Within DFT (PBEsol), tetragonal strontium titanium molybdenum oxide Sr2TiMoO6 [P4/mmm, no. 123] is found to have a density of 5.733 g/cm3, a mean nearest-neighbour (NN) spacing of 2.102 Å, a cell parameter a of 3.904 Å, a c lattice constant of 7.889 Å and a ⟨d_NN⟩ (Sr site, 12-fold coordination) of 2.771 Å. Within mBJ, orthorhombic magnesium selenate [Cmcm, no. 63] is found to have a m_e* of 0.70 m_e. Within DFT (PBE), triclinic Mg4SiGe3N8 [P1, no. 1] is found to have a calculated band gap E_g of 2.58 eV. hexagonal hafnium aluminum carbide Hf3Al3C5 [P63/mmc, no. 194] was studied in PET-MAD-S 1.6 (machine-learned potential), where its volume equals 11.9 Å³/atom. Bi2Te3-type diindium tritelluride was studied in LDA (VWN) (remark: doubtful: it includes the strain energy of another functional's geometry), where its relative total energy (Imm2 phase taken as zero) equals -5.10 meV/atom. WMo [Pmm2] (-1.2% uniaxial strain along [010]) was studied in PET-OMAD-S (machine-learned potential), where its volume equals 15.5 Å³/atom. Within PW91, TaMo3 [Pm-3n] is found to have an electronic density of states near the Fermi level (within about 0.2 eV) of 0.900 states/eV per atom. cubic copper monoselenide [Fm-3m, no. 225] was studied in SCAN, where its electronic density of states near the Fermi level (within about 0.2 eV) equals 0.506 states/eV per atom and its mean Fermi velocity ⟨v_F⟩ equals 8.413 10⁵ m/s. zinc-blende cadmium(II) sulfide was studied in HSE03, where its calculated minimum vertical band gap equals 1.980 eV. When it is measured, the band gap is 2.4 eV (zincblende, 300 K, direct). Within MACE-MPA-0+D3(BJ) (machine-learned potential), Hf2SnSiO8 [I-4m2] (+4.5% biaxial strain in the (100) plane) is found to have a strain energy per atom of 49.16 meV/atom and a direction-averaged in-plane stress σ_ip (positive for tension) of 13.27 GPa. zinc-blende ZnO was studied in DFT-LDA (remark: without LO-TO splitting), where its maximum zone-center phonon frequency (no LO-TO splitting) equals 403 cm⁻¹. Experimentally, ZnO (P63mc) has a highest zone-centre phonon of 552 cm⁻¹ (the silent B1 mode, at 10 K, by inelastic neutron scattering, on a single crystal). tetragonal lithium titanium tungsten oxide Li2TiWO6 [P4/mmm, no. 123] was studied in r2SCAN meta-GGA, where its density equals 5.003 g/cm3, its mean nearest-neighbour (NN) spacing equals 1.982 Å, its cell parameter a equals 3.834 Å, its c lattice constant equals 7.712 Å and its ⟨d_NN⟩ (Li site, 4-fold coordination) equals 2.295 Å. Within DFT (PBE), In5PSb4 [R3m] (+2.25% shear strain between [0001] and [1-100]) (remark: doubtful) is found to have an electronic density of states near the Fermi level (within about 0.2 eV) of 0.047 states/eV per atom. trigonal ordered AlAs0.5Sb0.5 [P3m1, no. 156] (biaxially strained by -1% in the (0001) plane) was studied in PET-OMat-S (machine-learned potential), where its lowest q = 0 optical phonon frequency ν_opt (minus sign if imaginary) equals 56.02 cm⁻¹. Within rev-vdW-DF2, orthorhombic ordered MoS0.5Se1.5 [Pmn21, no. 31] (-2.4% equibiaxial strain in (001), other strain components zero) (remark: doubtful) is found to have a m_e* of 0.48 m_e. Within rev-vdW-DF2, CdH2O2 [P-3m1] (+4.5% uniaxial strain along [11-20], other dimensions held) is found to have a m_e* of 0.31 m_e. Within DFT (PBE), tetragonal vanadium manganese gallium nitride V3Mn3Ga2N2 [P-4m2, no. 115] (biaxially strained by -0.5% in the (110) plane) is found to have a strain perpendicular to the (110) plane of 0.444 %. Within optB88-vdW, ZrTa3Si4 [Pmm2] is found to have an electronic density of states near the Fermi level (within about 0.2 eV) of 0.468 states/eV per atom. Within MACE-MPA-0 (machine-learned potential), rock-salt InN [Fm-3m] (+1.5% uniaxial strain along [001], other dimensions held) is found to have a lowest q = 0 optical phonon frequency ν_opt (minus sign if imaginary) of 139.3 cm⁻¹. monoclinic sodium strontium manganese fluoride NaSrMnF6 [C2/c, no. 15] was studied in r2SCAN meta-GGA, where its total magnetic moment per atom equals 0.45 μB/atom. Cs2ClI [R-3m] was studied in MACE-MPA-0 (machine-learned potential), where its lowest q = 0 optical phonon frequency ν_opt (minus sign if imaginary) equals 42.64 cm⁻¹. Within DFT (PBEsol), RhCo3 [P-6m2] (at 5 GPa) is found to have a cell parameter a of 2.534 Å, a c lattice constant of 7.975 Å, a density of 10.47 g/cm3, a mean nearest-neighbour (NN) spacing of 2.438 Å, a d_min(Rh–first shell) of 2.534 Å and a maximum first-shell bond length around rhodium of 2.541 Å. Within DFT (PBEsol), pyrite-type MgTe2 [Pa-3] (+3% biaxial strain in the (111) plane) is found to have a cell parameter a of 7.089 Å, a density of 5.220 g/cm3, a mean nearest-neighbour (NN) spacing of 2.838 Å, a d_min(Mg–first shell) of 2.950 Å, a maximum first-shell bond length around magnesium of 3.002 Å and a strain perpendicular to the (111) plane of -2.244 %. Experiment gives unstrained MgTe2 (Pa-3) a = 7.025 Å (diffraction). Within DFT (PBEsol), rhombohedral titanium chromium carbide TiCrC2 [R-3m, no. 166] (biaxially strained by +1.6% in the (0001) plane) is found to have a cell parameter a of 2.977 Å, a c lattice constant of 14.28 Å, a density of 5.630 g/cm3, a mean nearest-neighbour (NN) spacing of 2.073 Å, a d_min(Ti–first shell) of 2.128 Å and a maximum first-shell bond length around titanium of 2.128 Å.